Calculated properties

AgCu (P21/m), +0.75% uniaxial strain along [001] by DFT-PBEsol => density of states within about 0.2 eV of the Fermi level 0.307 states/eV per atom, energy relative to the unstrained cell 0.184 meV/atom, uniaxial stress, positive in tension 0.778 GPa
V2MoTaGeSi (Pm) by DFT-r2SCAN => mean distance from the Mo site to its 5 nearest neighbours 2.576 Å
AgAu2Ni3Sb2 (Amm2) by DFT-PBEsol => energy of formation 0.06 eV per atom
C6Al2Cl10N2Se4 (P-1) by r²SCAN+D3(BJ) (remark: doubtful) => hole mass (harmonic mean over directions) 4.496 m_e
PtVNb2 (P4_2/mmc), antiferromagnetic order between adjacent (001) planes by DFT-r2SCAN => density of states within about 0.4 eV of the Fermi level 0.793 states/eV per atom, largest spin moment on one atom 1.547 μB
GeHf5N8 (F-43m) by DFT-PBEsol => Poisson's ratio (Hill average) 0.294, longitudinal speed of sound in a polycrystal 6.029 km/s, transverse speed of sound in a polycrystal 3.254 km/s, elastic Debye temperature 466.4 K
Al2MgGeO6 (P-3m1), biaxially strained by -2.4% in the (0001) plane by r²SCAN+D3(BJ) => energy relative to the unstrained cell 17.95 meV/atom, mean in-plane stress, positive in tension -11.63 GPa
TiHfF6 (Fm-3m) by WC (remark: doubtful: it includes the strain energy of another functional's geometry) => energy of formation -3.39 eV per atom
Ti2Ta2CoAl7 (Imm2) by MS0 (remark: doubtful: it includes the strain energy of another functional's geometry) => energy of formation -0.35 eV per atom
SmSF (R-3m) by DFT-PBEsol => volume 19.8 Å³ per atom [lab value: SmSF (P4/nmm): volume = 17.29 Å³/atom (diffraction)]
AlV2 (Cmcm) by PET-OMat-S (machine-learned potential) => shear modulus (Hill average) 46.31 GPa, Young's modulus (Hill average) 125.9 GPa, energy relative to the I4/mmm structure 35.99 meV/atom, Poisson's ratio (Hill average) 0.359, longitudinal speed of sound in a polycrystal 6.447 km/s, transverse speed of sound in a polycrystal 3.020 km/s
hexachlorobenzene (C6Cl6) by rVV10 => hole mass (harmonic mean over directions) 3.054 m_e